{"formula": "Co4HfNbSi4", "sg": "Cmmm", "xc": "HISS", "longitudinal speed of sound in a polycrystal [km/s]": 7.204, "transverse speed of sound in a polycrystal [km/s]": 4.195, "elastic Debye temperature [K]": 597.3}
{"formula": "ZrSc3In2Al2", "sg": "I4mm", "xc": "GGA-PBEsol", "longitudinal speed of sound in a polycrystal [km/s]": 5.369, "transverse speed of sound in a polycrystal [km/s]": 3.097, "elastic Debye temperature [K]": 376.4}
{"formula": "Sr4SbPBr2", "sg": "I-4m2", "xc": "LDA", "longitudinal speed of sound in a polycrystal [km/s]": 3.757, "transverse speed of sound in a polycrystal [km/s]": 2.183, "elastic Debye temperature [K]": 229.0}
{"formula": "Ba2GaTaO6", "sg": "Fm-3m", "xc": "MACE-MPA-0+D3(BJ) (machine-learned potential)", "longitudinal speed of sound in a polycrystal [km/s]": 5.882, "transverse speed of sound in a polycrystal [km/s]": 3.314, "elastic Debye temperature [K]": 463.3}
{"formula": "BaSr3H6Br2", "sg": "Cm", "xc": "GGA-PBEsol", "longitudinal speed of sound in a polycrystal [km/s]": 3.928, "transverse speed of sound in a polycrystal [km/s]": 2.256, "elastic Debye temperature [K]": 283.7}
{"formula": "TiV2Mo", "sg": "Fm-3m", "xc": "PET-OMat-S (machine-learned potential)", "longitudinal speed of sound in a polycrystal [km/s]": 5.135, "transverse speed of sound in a polycrystal [km/s]": 1.445, "elastic Debye temperature [K]": 200.1}
{"formula": "CuInAl4O8", "sg": "F-43m", "xc": "GGA-PBEsol", "longitudinal speed of sound in a polycrystal [km/s]": 7.306, "transverse speed of sound in a polycrystal [km/s]": 3.364, "elastic Debye temperature [K]": 524.7}
{"formula": "SrLaCuGa", "sg": "F-43m", "xc": "PET-MAD-S 1.6 (machine-learned potential)", "longitudinal speed of sound in a polycrystal [km/s]": 3.400, "transverse speed of sound in a polycrystal [km/s]": 1.721, "elastic Debye temperature [K]": 193.3}
{"formula": "Nb4C3N", "sg": "Fmm2", "xc": "GGA-PBEsol", "longitudinal speed of sound in a polycrystal [km/s]": 7.954, "transverse speed of sound in a polycrystal [km/s]": 4.352, "elastic Debye temperature [K]": 646.8}
{"formula": "CrMoNi8", "sg": "P4/m", "xc": "GGA-PBEsol", "longitudinal speed of sound in a polycrystal [km/s]": 6.482, "transverse speed of sound in a polycrystal [km/s]": 3.399, "elastic Debye temperature [K]": 511.6}
{"formula": "K3HfZr2Te6", "sg": "Cm", "xc": "GGA-PBEsol", "remark": "doubtful: it relaxed to a cell whose proportions differ from the given one's by over 8%", "longitudinal speed of sound in a polycrystal [km/s]": 3.393, "transverse speed of sound in a polycrystal [km/s]": 1.913, "elastic Debye temperature [K]": 203.7}
{"formula": "Ca3MgO", "sg": "Pm-3m", "xc": "SevenNet-l3i5 (machine-learned potential)", "longitudinal speed of sound in a polycrystal [km/s]": 5.254, "transverse speed of sound in a polycrystal [km/s]": 3.104, "elastic Debye temperature [K]": 348.1}
{"formula": "MgZn4HgSe4Te2", "sg": "Cm", "xc": "GGA-PBEsol", "longitudinal speed of sound in a polycrystal [km/s]": 3.797, "transverse speed of sound in a polycrystal [km/s]": 1.925, "elastic Debye temperature [K]": 217.5}
{"formula": "ZnAgIn2Al6", "sg": "Amm2", "xc": "HSE", "longitudinal speed of sound in a polycrystal [km/s]": 4.622, "transverse speed of sound in a polycrystal [km/s]": 2.469, "elastic Debye temperature [K]": 304.0}
{"formula": "Y3AlC", "sg": "Pm-3m", "xc": "GGA-PBEsol", "longitudinal speed of sound in a polycrystal [km/s]": 6.168, "transverse speed of sound in a polycrystal [km/s]": 3.826, "elastic Debye temperature [K]": 443.9}
{"formula": "Sr3PbO4", "sg": "Pm-3m", "xc": "SevenNet-0 (machine-learned potential)", "longitudinal speed of sound in a polycrystal [km/s]": 4.482, "transverse speed of sound in a polycrystal [km/s]": 2.481, "elastic Debye temperature [K]": 314.9}
{"formula": "MgRhSb", "sg": "F-43m", "xc": "PET-OMat-S (machine-learned potential)", "longitudinal speed of sound in a polycrystal [km/s]": 4.463, "transverse speed of sound in a polycrystal [km/s]": 2.199, "elastic Debye temperature [K]": 269.2}
{"formula": "Mn2GeTe4", "sg": "I-42m", "xc": "r²SCAN", "remark": "doubtful: it relaxed to a cell whose proportions differ from the given one's by over 8%", "longitudinal speed of sound in a polycrystal [km/s]": 2.821, "transverse speed of sound in a polycrystal [km/s]": 1.480, "elastic Debye temperature [K]": 153.4}
{"formula": "MgCdSn2P4", "sg": "I-4", "xc": "GGA-PBEsol", "longitudinal speed of sound in a polycrystal [km/s]": 4.900, "transverse speed of sound in a polycrystal [km/s]": 2.585, "elastic Debye temperature [K]": 294.6}
{"formula": "NbRuCuAl", "sg": "F-43m", "xc": "PET-OMAD-S (machine-learned potential)", "longitudinal speed of sound in a polycrystal [km/s]": 5.151, "transverse speed of sound in a polycrystal [km/s]": 1.917, "elastic Debye temperature [K]": 267.4}
{"formula": "La2RuPtSi6", "sg": "Amm2", "xc": "r²SCAN", "longitudinal speed of sound in a polycrystal [km/s]": 5.596, "transverse speed of sound in a polycrystal [km/s]": 3.153, "elastic Debye temperature [K]": 396.8}
{"formula": "Ba2Sr2Mg4SiGe3", "sg": "I4mm", "xc": "GGA-PBEsol", "longitudinal speed of sound in a polycrystal [km/s]": 4.315, "transverse speed of sound in a polycrystal [km/s]": 2.597, "elastic Debye temperature [K]": 286.3}
{"formula": "B2 YZn", "sg": "Pm-3m", "case": "at 2 GPa", "lab value": "YZn (Pm-3m) at ambient pressure: Debye temperature 306.8 K (single crystal, from elastic constants, single-crystal elastic constants)", "xc": "PET-OMAD-S (machine-learned potential)", "longitudinal speed of sound in a polycrystal [km/s]": 4.249, "transverse speed of sound in a polycrystal [km/s]": 2.298, "elastic Debye temperature [K]": 276.1}
{"formula": "Ca3InPd4", "sg": "Im-3m", "xc": "GGA-PBEsol", "longitudinal speed of sound in a polycrystal [km/s]": 3.872, "transverse speed of sound in a polycrystal [km/s]": 1.691, "elastic Debye temperature [K]": 211.5}
{"formula": "AgPd2Pt5", "sg": "Amm2", "xc": "r²SCAN", "longitudinal speed of sound in a polycrystal [km/s]": 4.060, "transverse speed of sound in a polycrystal [km/s]": 1.712, "elastic Debye temperature [K]": 231.5}
{"formula": "Hf2TaNb3C4", "sg": "C2", "xc": "GGA-PBEsol", "longitudinal speed of sound in a polycrystal [km/s]": 6.175, "transverse speed of sound in a polycrystal [km/s]": 3.611, "elastic Debye temperature [K]": 499.9}
{"formula": "IrPtSi", "sg": "F-43m", "xc": "PET-OMAD-S (machine-learned potential)", "longitudinal speed of sound in a polycrystal [km/s]": 4.804, "transverse speed of sound in a polycrystal [km/s]": 2.369, "elastic Debye temperature [K]": 323.0}
{"formula": "InAl4Sb5", "sg": "Cm", "xc": "HSE", "longitudinal speed of sound in a polycrystal [km/s]": 4.563, "transverse speed of sound in a polycrystal [km/s]": 2.601, "elastic Debye temperature [K]": 275.8}
{"formula": "YCuSnSe2S", "sg": "Cc", "xc": "r²SCAN", "longitudinal speed of sound in a polycrystal [km/s]": 3.476, "transverse speed of sound in a polycrystal [km/s]": 1.915, "elastic Debye temperature [K]": 220.4}
{"formula": "Zr4Ti2O3", "sg": "C2/m", "xc": "GGA-PBEsol", "longitudinal speed of sound in a polycrystal [km/s]": 6.779, "transverse speed of sound in a polycrystal [km/s]": 3.740, "elastic Debye temperature [K]": 508.6}
{"formula": "Sn2SiGe", "sg": "Imm2", "xc": "GGA-PBEsol", "longitudinal speed of sound in a polycrystal [km/s]": 4.459, "transverse speed of sound in a polycrystal [km/s]": 2.567, "elastic Debye temperature [K]": 280.6}
{"formula": "Mg6Al2N", "sg": "Fm-3m", "xc": "PET-OMat-S (machine-learned potential)", "longitudinal speed of sound in a polycrystal [km/s]": 6.799, "transverse speed of sound in a polycrystal [km/s]": 3.958, "elastic Debye temperature [K]": 496.1}